Calculated properties

- Sr2IrPdO6 [I4/m]: optB88-vdW (remark: doubtful: it includes the strain energy of another functional's geometry) heat of formation -1.87 eV/atom
- anatase TiO$_{2}$ [I4$_{1}$/amd], (001) biaxial strain, ε = -1%: PBEsol static dielectric constant 41.4; vs lab value: unstrained TiO2 (anatase, I41/amd): static permittivity 31 (average over directions)
- cubic PtFeNi$_{6}$ [Fm$\bar{3}$m]: PET-OMat-S (machine-learned potential) volume per atom 11.6 Å3/atom
- tetragonal Mg$_{2}$ScPO$_{2}$ [I4/mmm]: PBE DOS within ~0.2 eV of E$_{F}$ 0.018 states/eV per atom
- hexagonal WSiC$_{2}$ [P6$_{3}$mc]: PBE volume per atom 11.8 Å3/atom
- orthorhombic Mn$_{2}$CoNi [Pmmm], +2% (001) biaxial strain, out-of-plane dimension fixed: AM05 DOS within ~0.4 eV of E$_{F}$ 1.339 states/eV per atom, highest spin moment of any atom 2.336 Bohr magnetons
- Sr2ZnS3 [Pnma], +2.4% biaxial strain in the (001) plane, other dimensions held: AM05 calculated bandgap energy 2.35 eV
- Y2GaAlO6 [P-6m2]: PBEsol static dielectric constant 18.6
- orthorhombic MgCuPCl [Pmm2], +1.5% strain along [100], no Poisson relaxation: LAK DOS within ~0.2 eV of E$_{F}$ 0.233 states/eV per atom, mean Fermi velocity ⟨v$_{F}$⟩ 4.842 10⁵ m/s
- orthorhombic ZnHgSeTe [Pmm2]: Stillinger-Weber (force field) lowest zone-center optical phonon frequency (negative if imaginary) 79.29 cm⁻¹
- FeMnB8 [P2/m]: SevenNet-l3i5 (machine-learned potential) VRH shear modulus G 105.9 GPa, Hill-averaged Young's modulus 277.9 GPa
- trigonal ScCu$_{2}$GaO$_{4}$ [P312], (0001) biaxial strain, ε = +3%: LDA CBM effective mass 0.60 m_e
- orthorhombic SnSiO$_{4}$ [Imm2]: PBEsol+U CBM effective mass 0.72 m_e
- tetragonal TlGaSe$_{2}$ [I4/mcm]: HSE06 calculated bandgap energy 0.70 eV; vs lab value: TlGaSe2 (monoclinic, C2/c): band gap 1.95 eV (indirect)
- hexagonal ZnTe [P6$_{3}$mc]: PBE lowest zone-center optical phonon frequency (negative if imaginary) 41.72 cm⁻¹
- trigonal Cu$_{2}$AlGaO$_{4}$ [P$\bar{3}$1m]: vdW-DF-C09 CBM effective mass 0.55 m_e
- monoclinic Pt$_{3}$NiGeSi$_{3}$ [Pm], +3% strain along [001], no Poisson relaxation: PBEsol DOS within ~0.2 eV of E$_{F}$ 0.307 states/eV per atom, energy relative to the unstrained structure 10.23 meV atom⁻¹, stress along the uniaxial loading direction (positive for tension) 7.305 GPa
- tetragonal SrAl$_{2}$NbO$_{6}$ [P4/mmm]: PBE DOS within ~0.2 eV of E$_{F}$ 0.216 states/eV per atom
- tetragonal TeI$_{2}$ [P4$_{2}$/mnm]: rev-vdW-DF2 CBM effective mass 0.42 m_e
- LaAsTe [Pnma], +2.4% biaxial strain in the (001) plane: r2SCAN volume per atom 29.8 Å3/atom; vs lab value: unstrained LaAsTe (Pnma): volume 28.05 Å³/atom (153 K, diffraction)
- TiSnS4 [P2/m]: PET-OMAD-S (machine-learned potential) (remark: doubtful: it includes the strain energy of another functional's geometry) heat of formation -0.83 eV/atom
- trigonal TaTiC [P$\bar{3}$m1]: SCAN DOS within ~0.2 eV of E$_{F}$ 0.773 states/eV per atom
- AlGaPAs [Cm]: PBEsol volume per atom 21.5 Å3/atom
- hexagonal CaCdMg$_{10}$ [P6/mmm]: LDA volume per atom 24.0 Å3/atom